First-principles data

| formula | space group | experimental value | method | electronic band gap at the r2SCAN level without SOC [eV] |
|---|---|---|---|---|
| MoSrBa2O6 | Fm-3m, #225 | - | r2SCAN | 2.52 |
| Ga3Ba2Te6O16F5 | P4/mbm, #127 | - | r2SCAN | 3.96 |
| AuCs6H2Br3 | C2/m, #12 | - | r2SCAN | 2.99 |
| C19H31ClN2O | P1, #1 | - | r2SCAN | 4.63 |
| C24H20O10S2 | P-1, #2 | - | r2SCAN | 2.51 |
| Y2BaS4 | Cmcm, #63 | - | r2SCAN | 1.67 |
| NbIrBa2O6 | Fm-3m, #225 | - | r2SCAN | 1.70 |
| C8H9BF5NS | P-1, #2 | - | r2SCAN | 3.81 |
| K2TlInSe4 | I-4 | - | r2SCAN | 1.27 |
| Ca4Ag3CsF12 | Im-3, #204 | - | r2SCAN | 2.97 |
| VSr2N3 | Cmce, #64 | - | r2SCAN | 1.83 |
| Tc6Rb4S13 | C2/c, #15 | - | r2SCAN | 1.17 |
| C28H22Cl2N4O8Re2 | P-1, #2 | - | r2SCAN | 2.29 |
| Cd2PoSe | P-4m2 | - | r2SCAN | 0.21 |
| marcasite-type ruthenium diphosphide | - | band gap = 0.8 eV (298 K, handbook value) | r2SCAN | 0.62 |
| NbIrCuGa | F-43m | - | r2SCAN | 0.34 |
| yttrium oxide fluoride | Pnma, #62 | YOF (R-3m): band gap = 7.2 eV (powder) | r2SCAN | 6.01 |
| Ti2Ca2SrO7 | I4/mmm, #139 | - | r2SCAN | 2.26 |
| TiRbBr5 | Imm2, #44 | - | r2SCAN | 2.00 |
| SnPdNa2F8 | P-1, #2 | - | r2SCAN | 1.69 |
| FrNa2NbS4 | I-42m | - | r2SCAN | 2.48 |
| CeBa2O4 | I4/mmm, #139 | - | r2SCAN | 2.75 |
| RhCuK2Cl6 | Fm-3m, #225 | - | r2SCAN | 0.59 |
| MoCa2BaN4 | Pmn2_1, #31 | - | r2SCAN | 2.83 |
| TiICl3 | P2_1/m, #11 | - | r2SCAN | 2.03 |
| FeGa3 | P42/mnm | - | r2SCAN | 0.61 |
| Tl2Se5 | C2/m, #12 | - | r2SCAN | 0.46 |
| thallium hexachlorohafnate | Fm-3m, #225 | - | r2SCAN | 4.34 |
| delafossite CuYO2 | R-3m, #166 | CuYO2 (phase not stated): optical gap = 3.5 eV | r2SCAN | 2.92 |
| Cd(BrO3)2·2H2O | P2_12_12_1, #19 | - | r2SCAN | 4.77 |
| Ge7Si9 | P1, #1 | - | r2SCAN | 0.74 |
| Ge4SiSe6 | Cc, #9 | - | r2SCAN | 1.35 |